DFT results

Compound	Space group	Case	Functional	Remark	Result	experiment
TiTaSi2(11-20) slab	R-3m	3.6 Å film	r2SCAN meta-GGA	-	density of states within about 0.2 eV of the Fermi energy 0.531 states/eV per atom	-
CsCNS	Pnma	-	SevenNet-0 (machine-learned potential)	-	cell volume per atom 28.2 Å^3/atom	volume = 26.31 Å³/atom (diffraction)
Ga2PAs	Cm	-	GFN1-xTB (tight binding)	-	cell volume per atom 23.2 Å^3/atom	-
Al3In2GaN6	P1	-	MACE-MPA-0 (machine-learned potential)	-	longitudinal wave velocity of the polycrystalline aggregate 7.411 km/s; aggregate shear-wave velocity V_S 4.163 km/s; θ_D from elastic constants 597.2 K	-
InGaSe2	P63mc	Hg dopant on a Ga site, under -1.5% of biaxial strain in the (0001) plane, 1 in 8	DFT-LDA	doubtful	total magnetization of the cell 0.000 Bohr magnetons; largest local magnetic moment (spin contribution) 0.000 Bohr magnetons	-
C	-	substitutional P in a sheet, 1 in 32	PET-OMat-S+D3(BJ) (machine-learned potential)	-	ΔE_sub 2.63 eV	-
orthorhombic PdSi(100) slab	-	5.5 Å film	GGA-PBEsol	-	surface energy per unit area 1.78 J m-2	-
Zr3NbC4	R-3m	Hf dopant on a Nb site, 1 in 4	GGA-PBEsol	-	density of states within about 0.4 eV of the Fermi energy 0.224 states/eV per atom	-
PdAuSn8	C222	-	DFT-LDA	-	cell volume per atom 24.0 Å^3/atom	-
Li2BiNbO6(11-20) slab	R-3	10.5 Å film	HSE06@PBE	-	calculated minimum direct band gap 2.381 eV	-
NbS2(001) slab	P42/mnm	6.6 Å film	vdW-DF-C09	-	density of states within about 0.2 eV of the Fermi energy 0.648 states/eV per atom	-
C16 Zr2Ni	I4/mcm	-	GGA-PBE	-	density of states within about 0.2 eV of the Fermi energy 1.081 states/eV per atom	-
ZrVP	Pnma	neutral vanadium-on-P antisite, 24-atom cell, from the pure elements	r2SCAN meta-GGA	-	defect formation enthalpy ΔH_f 4.91 eV	-
CaPt5	P6/mmm	-	GGA-PBEsol	-	lattice parameter a 5.310 Å; length of lattice vector c 4.377 Å	a = 5.322, c = 4.368 Å
Ca4Al6O12S	I-43m	-	GGA-PBE	-	lattice parameter a 9.096 Å	-
HfFeSi(010) slab	Pnma	7.9 Å film	GGA-PBE	doubtful	workfunction 4.14 eV	-
BaHfSbBi	R3m	-	GGA-PBE	-	lattice parameter a 4.405 Å; length of lattice vector c 23.86 Å; theoretical density 8.033 g/cm³; mean nearest-neighbour distance 3.108 Å; shortest interatomic distance d_min 2.967 Å	-
theta-Al2O3(100) slab	-	5.8 Å film	GGA-PBE	-	surface energy per unit area 0.57 J m-2	Al2O3 (phase not stated): mean surface energy = 0.905 J/m² (polycrystal)
W2MoSi3Ge3	C2	-	SCAN	doubtful: it includes the strain energy of another functional's geometry	energy relative to the composition-weighted average of W2MoSi6 and W2MoGe6 in their C222 forms 26.86 meV per atom	-
SrMgF4(010) slab	Cmc21	22.1 Å film	GGA-PBE	-	ionisation energy 7.93 eV	-
4H-SiC(10-10) slab	P63mc	5.3 Å film, hydrogen-capped	PET-MAD-S 1.6+D3(BJ) (machine-learned potential)	-	surface formation energy with respect to the bulk and H2 molecules 0.282 J m-2	-
TaNbAsP(010) slab	Imm2	3.4 Å film	GGA-PBE	-	surface energy per unit area 1.77 J m-2	-
Sc2InAlO6	R3	Cd substituting for Al, 1 in 4	r2SCAN+rVV10	-	total magnetization of the cell 1 Bohr magnetons; largest local magnetic moment (spin contribution) 0.129 Bohr magnetons	-
NaCuO2(100) slab	C2/m	5.7 Å film	MACE-MPA-0 (machine-learned potential)	-	surface energy per unit area 0.24 J m-2	-